Calculated properties

ordered PbS0.25Se0.75 (Pmm2) / LDA (remark: doubtful: it includes the strain energy of another functional's geometry) / energy of formation: -0.52 eV per atom
LiLu4AlTe8 (F-43m) / MACE-MPA-0 (machine-learned potential) / lowest optical phonon at the zone centre (negative if imaginary): 30.16 cm⁻¹
GaAl2N3 (P3m1), ordered, space group P3m1, 17% unlike pairs / rSCAN / calculated smallest direct gap: 3.457 eV [experiment: GaAl2N3 (alloy, P63mc): band gap = 4.87 eV (film, optical transmittance and reflectance)]
MgCuAl4O8 (F-43m) / PBEsol (remark: doubtful) / density of states within about 0.4 eV of the Fermi level: 0.239 states/eV per atom / spin polarisation near the Fermi level: -77.01 %
ordered Mg0.25Cd0.125Zn0.625O (Cm), biaxially strained by +1% in the (001) plane, cell otherwise fixed / LAK / calculated band gap: 1.50 eV
Hf3N4 (Fd-3m) / PBE / density: 10.46 g/cm³ / mean distance to the nearest neighbour: 2.122 Å / lattice constant a: 9.089 Å / mean distance from the Hf site to its first shell of neighbours: 2.176 Å [experiment: Hf3N4 (cubic (c-Hf3N4), I-43d): density = 13.06 g/cm³]
FeIr2Ni (P-6m2) / PBEsol / density: 16.61 g/cm³ / mean distance to the nearest neighbour: 2.538 Å / lattice constant a: 2.658 Å / lattice constant c: 8.150 Å / mean distance from the Ir site to its 12 nearest neighbours: 2.605 Å
Ga6AlSb7 (Imm2) / r²SCAN / longest distance from Al to its first shell of neighbours: 2.675 Å
HfZr3V2 (Fd-3m) / PBE / volume: 19.7 Å³ per atom
KI (P63/mmc) / PBE / lowest optical phonon at the zone centre (negative if imaginary): 44.39 cm⁻¹ / mean electronic relative permittivity: 2.797 [experiment: KI (Fm-3m): electronic permittivity = 2.64 (squared refractive index extrapolated from visible to infinite wavelength)]
CuIn2Sn2 (C2/c) / PBE (remark: doubtful: it includes the strain energy of another functional's geometry) / energy of formation: 0.03 eV per atom
TaVS5 (P2/m) / SCAN (remark: doubtful: it includes the strain energy of another functional's geometry) / energy of formation: -0.60 eV per atom
GdCo3B2 (P6/mmm), uniaxial strain ε = +3% along [0001] / PBEsol / mean transverse strain: -0.956 %
Cs6OCl4 (R-3c), -2% biaxial strain in the (0001) plane / PBE / energy relative to the unstrained cell: 2.293 meV/atom / mean in-plane stress, positive in tension: -0.457 GPa
WSSe, two-dimensional crystal, in-plane εxx = εyy = +0.75% / HSE06 / calculated band gap: 2.22 eV
KLaNb2O6 (P4/mmm) / SevenNet-l3i5 (machine-learned potential) (remark: without LO-TO splitting) / top optical phonon: 629 cm⁻¹